| Crystal | Symmetry | System | Method | Remark | Result | measured |
|---|---|---|---|---|---|---|
| BaMgAg2V2O8 | P-3 | uniaxial [0001] strain of +1.6% | PBEsol | - | total energy per atom referenced to zero strain 0.722 meV per atom; uniaxial stress (+ tensile, − compressive) 1.288 GPa | - |
| Sm4SbSe3 | I4/mmm | (001) in-plane biaxial strain of -3%, no out-of-plane cell relaxation | PBEsol | - | density of states N(E) averaged over approximately EF ± 0.2 eV 4.646 states/eV per atom; degree of spin polarisation around EF 98.30 %; maximum local spin moment 5.570 Bohr magnetons; total energy per atom referenced to zero strain 24.61 meV per atom; mean in-plane normal stress in the tension-positive convention -5.268 GPa | - |
| Sc-Ir-Co-Ga compound Sc2IrCoGa4 | Amm2 | - | LDA | - | calculated Eg 0.00 eV | - |
| V3Te2Se2 | C2/m | spins ferromagnetic | HSE06 | - | net magnetization 0.29 Bohr magnetons per atom | - |
| lutetium orthotantalate | Cmc21 | - | r2SCAN | - | calculated smallest direct gap 4.288 eV | - |
| Mn-Fe-Co-Pd compound Mn3Fe3Co2Pd2 | P4mm | - | PBEsol | - | E_form 0.06 eV per atom | - |
| gallium monosulfide | P63/mmc | wurtzite-type initial configuration | HSE12 | - | calculated Eg 0.00 eV | GaS (beta polytype, hexagonal, P63/mmc): band gap = 2.59 eV (77 K) |
| Ta-Co-Ir-Ni compound TaCoIrNi | Pmmm | - | PBEsol+DMFT | - | calculated Eg 0.00 eV | - |
| C10H10Cl2CdN6O2 | P-1 | at 1 GPa | rVV10 | without LO-TO splitting | top zone-centre optical mode 3417 cm^-1 | - |
| MgTi4N5 | Immm | - | PBEsol | - | E_form -1.75 eV per atom | - |
| Sr3Al3Si2SbO14 | P321 | - | HSE06+BSE | - | binding energy Eb of the lowest-energy direct exciton 1.062 eV; lowest bright exciton energy 5.006 eV; n(589 nm) with excitonic effects 1.792 | - |
| NbW2Ge2Si4 | Fmm2 | uniaxial [010] strain of -1.5% | HSE06 | - | density of states N(E) averaged over approximately EF ± 0.2 eV 0.238 states/eV per atom | - |
| Th4N2Bi2SO | C222 | - | PBEsol | - | cell volume per atom 22.7 Å3/atom | - |
| 6H-zinc monosulfide | - | uniaxial [11-20] strain of -1.5% | r2SCAN | - | cell volume per atom 19.4 Å3/atom | unstrained ZnS (10-layer polytype, P63mc): volume = 19.76 Å³/atom (diffraction) |
| C18H4Cl4As4S4 | P-1 | +1.5% uniaxial strain along [001] | r2SCAN+D3(BJ) | - | electron effective mass 2.44 m0 | - |
| Co3Ga2B2 | Cmmm | - | r2SCAN | - | lowest zone-center optical phonon frequency (negative if imaginary) 80.23 cm^-1 | - |